First-principles data

Within GFN1-xTB (tight binding), B$_4$P$_3$As in R3m is found to have a volume of 12.2 Å³ per atom. Ru$_3$Ni in I4/mmm (at 2 GPa) was studied in DFT-PBEsol, where its volume equals 12.6 Å³ per atom. BeCd$_3$SeTe$_3$ in Cm was studied in DFT-PBEsol, where its volume equals 29.3 Å³ per atom. V$_4$CrMo in Cmmm was studied in r²SCAN+rVV10, where its volume equals 13.2 Å³ per atom. Within DFT-r2SCAN, Rh$_2$Pd$_2$SbAs in P4mm (+1% uniaxial strain along [110]) is found to have a volume of 16.7 Å³ per atom. Within EAM (force field), MoCo$_4$Pt in F$\bar{4}$3m (+3% biaxial strain in the (001) plane) is found to have a volume of 12.9 Å³ per atom. CZTS in I$\bar{4}$ (+1.6% biaxial strain in the (110) plane) was studied in PET-OMat-S (machine-learned potential), where its volume equals 20.7 Å³ per atom. As measured, unstrained Cu2ZnSnS4 (I-4) has a volume of 20.02 Å³/atom (293 K, diffraction). W$_2$CoAl$_3$ in R$\bar{3}$m was studied in EAM (force field) (remark: doubtful: it relaxed to a cell whose proportions differ from the given one's by over 8%), where its volume equals 15.3 Å³ per atom. Rb$_2$Pt$_3$S$_4$ in Fmmm (-2% biaxial strain in the (001) plane) was studied in MACE-MPA-0 (machine-learned potential) (remark: doubtful: it relaxed to a cell whose proportions differ from the given one's by over 8%), where its volume equals 26.0 Å³ per atom. Measurements on unstrained Rb2Pt3S4 (Fmmm) find a volume of 25.59 Å³/atom (diffraction). Within DFT-HSE06, Ag$_{15}$P$_4$S$_{16}$Cl$_3$ in I$\bar{4}$3d (+1.5% biaxial strain in the (110) plane) is found to have a volume of 22.5 Å³ per atom. When unstrained Ag15P4S16Cl3 (I-43d) is measured, the volume is 21.49 Å³/atom (diffraction). TaWNiAl$_5$ in Pmm2 was studied in DFT-r2SCAN, where its volume equals 14.7 Å³ per atom. ZnGa$_2$SnO$_6$ in R3 was studied in DFT-r2SCAN, where its volume equals 10.5 Å³ per atom.